NbTiC [P4/nmm, no. 129] was studied in HISS, where its computed band gap equals 0.00 eV.

D022 VAl3 [I4/mmm] was studied in HISS, where its computed band gap equals 0.00 eV.

AgNCO [P2_1/m, no. 11] (-3% uniaxial strain along [100]) was studied in r²SCANh, where its computed band gap equals 4.15 eV.

zinc-blende boron monophosphide [F-43m, no. 216] (-2.4% biaxial strain in the (111) plane) was studied in HSE, where its computed band gap equals 1.85 eV. Experimentally, unstrained BP (F-43m) has a band gap of 2.1 eV.

antiperovskite Ni3ZnC (+1.6% biaxial strain in the (001) plane) was studied in GGA-PBEsol, where its computed band gap equals 0.00 eV.

Within HSE, NaScSTe [Cc, no. 9] is found to have a computed band gap of 2.44 eV.

chalcopyrite zinc silicon diphosphide (+2% biaxial strain in the (100) plane) was studied in DD-r²SCANH, where its computed band gap equals 1.96 eV. As measured, unstrained ZnSiP2 (I-42d) has a band gap of 2.13 eV (77 K, pseudodirect or indirect, weak, E perpendicular to c, possibly defect-related, absorption).

Within HSE, Ag3TiF7 [Cm, no. 8] (on the lattice of Ag3HfF7) is found to have a computed band gap of 4.10 eV.

TiPdGe [P-6m2, no. 187] was studied in HSE, where its computed band gap equals 0.00 eV.

Within LDA (VWN), ordered Ga0.5Al0.5As0.5Sb0.5 [P3m1, no. 156] is found to have a computed band gap of 0.15 eV.

Within HSE, ordered In2S0.5Se0.5 [C2/m, no. 12] (+2% biaxial strain in the (001) plane) is found to have a computed band gap of 0.00 eV.

Within revPBE0, ordered Cd0.25Hg0.75Se0.5Te0.5 [Cmm2, no. 35] (on the lattice of MgHg3Se2Te2) (remark: doubtful: the run may have ended in a false, metastable or unconverged electronic or spin state) is found to have a computed band gap of 0.43 eV.

BeZnGe2Sb3P [P1, no. 1] (on the lattice of BeZnSi2Sb3P) was studied in GGA-PBEsol (remark: doubtful: the gap is so narrow that the bands may be crossed or inverted), where its computed band gap equals 0.06 eV.

HfSnO4 [I-4m2, no. 119] (+1.6% biaxial strain in the (110) plane, other dimensions held) was studied in vdW-DF3-opt2, where its computed band gap equals 2.74 eV.

Within DFT-LDA, Sc4PAsBi2 [P2/m] (+3.6% shear strain between [010] and [001]) is found to have a computed band gap of 0.00 eV.

Within HSE, Sr2Ag2AsPO8 [Amm2, no. 38] (+2% uniaxial strain along [010], other dimensions held) is found to have a computed band gap of 3.36 eV.